Rh3NiGa2 [P-3m1] / DFT-LDA / magnetic moment per atom 0.00 μB per atom
MnPd2 [Immm] / OFR2 (remark: not the ground state) / magnetic moment per atom 1.51 μB per atom
Fe3CoMn2 [P4/mmm] / DFT (PBEsol) (remark: doubtful) / magnetic moment per atom 0.46 μB per atom
BaMn2BiAs [I4mm] / v2-sregTM (remark: not the ground state) / magnetic moment per atom 0.91 μB per atom
Pt2Co5NiGe4 [Fmm2] / MGGAC / magnetic moment per atom 0.46 μB per atom
dicobalt silicide (Co2Si) [Fm-3m], (001)-plane biaxial strain: -1% / r2SCAN meta-GGA / magnetic moment per atom 0.28 μB per atom
LaRh2NiB [P4/mmm], using the ScRh2NiB cell parameters / DFT (PBEsol) / magnetic moment per atom 0.00 μB per atom
Ni4Au [R-3m] / PBEsol+SOC / magnetic moment per atom 0.47 μB per atom
tetranickel nitride (Ni4N) [Pm-3m] / r²SCAN+SOC / magnetic moment per atom 0.39 μB per atom
MoVSe4 [P-6m2] / rMS-RPBEl / magnetic moment per atom 0.16 μB per atom
TiAu2 [I4/mmm] / vdW-DF-cx / magnetic moment per atom 0.11 μB per atom
cubic BaFeO3 [Pm-3m], at 6 GPa / r2SCAN meta-GGA / magnetic moment per atom 0.80 μB per atom [lab value: BaFeO3 (cubic perovskite, Pm-3m) at ambient pressure: saturation moment per atom 0.7 μB (powder, in a saturating field, magnetisation)]